hexagonal ordered Sr0.5Ca0.5As (P-6m2, #187); DFT-LDA; maximum zone-centre vibrational frequency of the computational cell: 232.7 cm^-1
rhombohedral Y2InSe (R-3m, #166); PET-MAD-S 1.6 (machine-learned potential); lowest Γ-point phonon frequency excluding acoustic modes (imaginary reported as negative): 95.02 cm^-1
In2HfBr6 (C2/m); DD-RSH-CAM+SOC; calculated minimum direct band gap: 4.342 eV
Sn3MgSe2Te2 (R3m); PBEsol+U; calculated VBM–CBM gap: 0.00 eV
orthorhombic Ta2ZrN3 (Ima2, #46), cell parameters taken from Ta2NbN3; optB88-vdW; calculated VBM–CBM gap: 0.00 eV
tetragonal Ag2ScInS4 (I-4, #82), shear strain of +2.4% between the [001] and [100] directions; r2SCAN meta-GGA; total energy per atom referenced to zero strain: 0.696 meV/atom; tangential stress: 0.382 GPa
rhombohedral LaLuS2 (R3m, #160); rSCAN; electronic density of states near the Fermi level (within about 0.2 eV): 0.272 states/eV per atom
tetragonal SrMg2Ag4 (I4/mmm, #139); PET-OMAD-S (machine-learned potential); K0: 55 GPa
monoclinic Ba3ZnCdSb4 (Cm, #8); r2SCAN meta-GGA; enthalpy of formation: -0.94 eV per atom
KSrCO3F (P-6m2), -2% biaxial strain in the (0001) plane; DFT-LDA; cell volume per atom: 14.4 Å^3/atom; vs measured: unstrained KSrCO3F (P-6m2): volume 16.07 Å³/atom (293 K, diffraction)
TaAsP (P4/nmm); PET-OMat-S (machine-learned potential); K0: 137 GPa
tetragonal ordered Sn0.1Si0.9 (I-4, #82); r2SCAN meta-GGA; orientationally averaged effective hole mass (harmonic average): 0.212 mₑ
YMnSi (P4/nmm), on the lattice of LaMnSi; rVV10 (remark: without LO-TO splitting); ω_max(Γ): 321 cm^-1
rhombohedral Hf2GaC (R-3m, #166); MS-B86bl; electronic density of states near the Fermi level (within about 0.2 eV): 0.272 states/eV per atom; average Fermi velocity: 6.569 10⁵ m/s
tetragonal Rb2NaTiOF5 (I4mm, #107); r2SCAN meta-GGA; static dielectric constant: 6.8
monoclinic Lu3ScC2F4 (Cm, #8); r2SCAN meta-GGA (remark: doubtful); ⟨ε∞⟩: 5.881; polarization-averaged long-wavelength refractive index: 2.425
orthorhombic Rb2TlI3 (Immm, #71); GW (G0W0@HSE06); calculated minimum direct band gap: 5.542 eV
NbSn2 (I4/mcm); DFT-LDA; electronic density of states near the Fermi level (within about 0.2 eV): 0.662 states/eV per atom
tetragonal ZrZnAl2 (P4/mmm, #123); DFT-LDA; cell volume per atom: 16.0 Å^3/atom
orthorhombic CaBaTi2O6 (Amm2, #38); PET-OMAD-S (machine-learned potential); modulus of rigidity (Hill average): 55.54 GPa; E_Hill: 139.6 GPa; Poisson's ratio νH in the Hill approximation: 0.257; isotropic aggregate VP: 5.871 km/s; aggregate shear-wave velocity VS: 3.357 km/s; θD from the mean sound velocity: 479.3 K
orthorhombic Cu2ZnTiS2Se2 (Fmm2, #42); AM05; calculated VBM–CBM gap: 0.36 eV
CsCl-type NiAl; EAM (force field); cell volume per atom: 13.3 Å^3/atom; vs measured: volume 11.96 Å³/atom (diffraction)
L10 PtPd; GGA-PBEsol; room-temperature resistivity: 7.8 micro-ohm cm
monoclinic Sr3LaO4 (C2/m, #12); HSE06 hybrid DFT; calculated VBM–CBM gap: 0.00 eV